{"formula": "Ca1 Cd2 Cs2 S4", "sg": "C2/m", "case": "+2.4% [100] uniaxial strain", "xc": "DFT-r2SCAN", "low-frequency dielectric constant": 12.4}
{"formula": "S4 Ti1 Zr1", "sg": "Imma", "xc": "SCAN", "remark": "doubtful: it includes the strain energy of another functional's geometry", "E_f [eV atom⁻¹]": -1.68}
{"formula": "Au1 In1 Sb2", "sg": "Pmm2", "xc": "DFT-HSE06", "remark": "doubtful: the cells may differ in a second way, such as a distortion that only some of them made, so their differences needn't come from the stated change", "min. optical phonon freq. at Γ (imag. as negative) [1/cm]": 40.25}
{"formula": "Cl2 Hg3 Te2", "sg": "I2_13", "xc": "rSCAN", "calculated E_g^dir [eV]": 2.329, "measured": "smallest direct gap = 2.82 eV (295 K, absorption edge)"}
{"formula": "Al5 Cu1 Y3", "sg": "P-62m", "xc": "SCAN+rVV10", "volume per atom [Å³/atom]": 20.0}
{"formula": "NaInSTe", "sg": "Cc", "xc": "DFT-PBEsol", "remark": "without LO-TO splitting", "highest Γ-point phonon frequency [1/cm]": 312}
{"formula": "Ir3ZnGa2", "sg": "P4/mmm", "xc": "DFT-PBEsol", "E_f [eV atom⁻¹]": -0.37}
{"formula": "Hg4 Pb1 S4 Se1", "sg": "R3m", "case": "constrained to the CdHg4S4Se lattice", "xc": "DFT-PBEsol", "remark": "without LO-TO splitting", "highest Γ-point phonon frequency [1/cm]": 276}
{"formula": "RbVBr6", "sg": "C2/m", "case": "on the lattice of CsVBr6", "xc": "DFT-HSE06", "calculated E_g^dir [eV]": 1.367}
{"formula": "HfGeS2", "sg": "R-3m", "xc": "PET-OMat-S (machine-learned potential)", "E_f [eV atom⁻¹]": -0.93}
{"formula": "C1 Ge2", "sg": "I-4m2", "xc": "GFN1-xTB (tight binding)", "density of states within about 0.2 eV of the Fermi energy [states/eV per atom]": 0.041}
{"formula": "Cu2 S2 Si1 Te2 Zn1", "sg": "C2", "case": "(001) in-plane biaxial strain of +1.5%", "xc": "DFT-PBEsol", "E(ε) − E(0) [meV atom⁻¹]": 3.183, "mean in-plane stress (negative in compression) [GPa]": 1.569}
{"formula": "Cd3 O4 Zn1", "sg": "P-43m", "xc": "DFT-PBEsol", "E_f [eV atom⁻¹]": -1.11}
{"formula": "Ga1 Ti3", "sg": "Pmmn", "xc": "DFT-HSE06", "density of states within about 0.2 eV of the Fermi energy [states/eV per atom]": 0.486}
{"formula": "LaPt4Pd", "sg": "P-6m2", "xc": "r²SCAN+SOC", "volume per atom [Å³/atom]": 18.5}
{"formula": "NaH2I", "sg": "Pmmn", "xc": "MACE-MPA-0 (machine-learned potential)", "volume per atom [Å³/atom]": 28.9}
{"formula": "Ag1 F6 Na1 Ti1", "sg": "P312", "xc": "SevenNet-l3i5+D3(BJ) (machine-learned potential)", "volume per atom [Å³/atom]": 14.7}
{"formula": "Bi2 N1 O1 Sc4 Zr2", "sg": "I4/mmm", "xc": "PET-OMat-S (machine-learned potential)", "bulk modulus [GPa]": 90}
{"formula": "Al1 Cd1 Cu1 S3", "sg": "Cm", "case": "(001) in-plane biaxial strain of -1%", "xc": "optB88-vdW", "volume per atom [Å³/atom]": 21.1}
{"formula": "stannite Cu2ZnGeSe4", "sg": "I-42m", "case": "+2% biaxial strain in the (001) plane", "xc": "SOGGA", "calculated energy band gap [eV]": 0.00, "measured": "unstrained Cu2ZnGeSe4 (tetragonal): band gap = 1.63 eV"}
{"formula": "Ag1 Bi1 In2 S2", "sg": "I-4m2", "xc": "DFT-r2SCAN", "density of states within about 0.2 eV of the Fermi energy [states/eV per atom]": 0.110}
{"formula": "As1 Mg1 Ni2 P1", "sg": "Fmm2", "xc": "DFT (LDA)", "volume per atom [Å³/atom]": 13.8}
{"formula": "Rh3Al2In", "sg": "P4/mmm", "xc": "DFT-r2SCAN", "density of states within about 0.2 eV of the Fermi energy [states/eV per atom]": 0.281, "direction-averaged Drude plasma frequency [eV]": 5.034, "unscreened plasma energy in the basal plane [eV]": 4.850, "Drude plasma energy ħω_p along the c axis [eV]": 5.384, "mean ρ_0 × λ over crystal directions [10⁻¹⁶ Ω m²]": 15.38, "ρλ perpendicular to the c-axis [10⁻¹⁶ Ω m²]": 18.09}
{"formula": "PrAgO", "sg": "P4/nmm", "xc": "MACE-MPA-0 (machine-learned potential)", "volume per atom [Å³/atom]": 20.9}